Simulation summary

M'-LuTaO4 (P2/c) (-2% biaxial strain in the (100) plane) was studied in BEEF-vdW, where its electron effective mass m* equals 2.02 m_0.
Within r2SCAN, V2Mg2SrO8 (R3m, no. 160) is found to have a heat of formation of -2.74 eV per atom.
Ba2SH2 (I4/mmm, no. 139) was studied in PBEsol, where its V/N equals 21.8 Å3/atom.
AuSrO2 (C2/m, no. 12) was studied in HSE06, where its V/N equals 15.9 Å3/atom.
carbon disulphide (CS2) (Pbcn, no. 60) was studied in MS2, where its calculated minimum vertical band gap equals 3.447 eV.
IrZrAs (P4/nmm, no. 129) was studied in RPA@r2SCAN, where its heat of formation equals -0.51 eV per atom.
C10H6Tl2F4N4 (C2/m, no. 12) was studied in N12 (remark: doubtful), where its direction-averaged hole mass mh (harmonic mean) equals 2.579 m_0.
GaIn2Sc2N5 (R3m, no. 160) was studied in PET-OMat-S (machine-learned potential), where its incompressibility equals 175 GPa.
Within PBEsol, Y3ScO6 (R-3) (+4.5% uniaxial strain along [0001], other dimensions held) is found to have a calculated minimum vertical band gap of 4.255 eV.
Mo3Co2NiSi3 (P3m1) (-1% uniaxial strain along [1-100]) was studied in HSE06, where its V/N equals 13.9 Å3/atom.
NaAg3HfTe4 (P-43m) was studied in LDA, where its electron effective mass m* equals 0.42 m_0.
vysotskite (PdS) (P42/m) was studied in BEEF-vdW, where its heat of formation equals -0.37 eV per atom. In experiments on it, the formation enthalpy is -75 kJ/mol.
ScMgNO (Pbcm, no. 57) was studied in HSE06, where its calculated bandgap equals 2.74 eV.
Within r2SCAN+SOC, La2CCl2 (P-3m1, no. 164) is found to have an electron effective mass m* of 0.59 m_0.
Within PBEsol, CdHg2ZnS4 (P3m1) is found to have an incompressibility of 63 GPa.
Within SevenNet-0 (machine-learned potential), Cu3Au-type Ni3Sn is found to have a V/N of 12.9 Å3/atom. When it is measured, the volume is 13.03 Å³/atom (diffraction).
Within HSE06+D3, C14H8N2Se3 (Pca21, no. 29) (under 8 GPa pressure) is found to have a calculated minimum vertical band gap of 1.767 eV and a direction-averaged hole mass mh (harmonic mean) of 0.972 m_0.
FeCaTeO6 (P312, no. 149) (120° spin spiral) was studied in LDA+U, where its total magnetic moment per atom equals 0.00 Bohr magnetons per atom.
Cu2PtMn (P4/mmm, no. 123) (under 2.5 GPa pressure) was studied in PBEsol, where its local orbital moment on the most magnetic species equals 0.010 Bohr magnetons.
Sn2Co2Au (Pmma, no. 51) (keeping the CuCo2Sn2 lattice) was studied in r2SCAN, where its total magnetic moment per atom equals 0.16 Bohr magnetons per atom.
Within MACE-MPA-0 (machine-learned potential), Cu12Mn3Sc (P4/mmm, no. 123) (remark: not the ground state) is found to have a V/N of 13.2 Å3/atom.
Within r2SCAN+D3(BJ), Y2OS2 (P4/nmm) (on the lattice of Bi2OS2) is found to have an incompressibility of 64 GPa.
Within PBEsol, Al5NPAs3 (Imm2, no. 44) is found to have an electron effective mass m* of 0.18 m_0.
Within PBEsol, WReS3Se (P3m1, no. 156) (remark: doubtful: it includes the strain energy of another functional's geometry) is found to have a heat of formation of -0.56 eV per atom.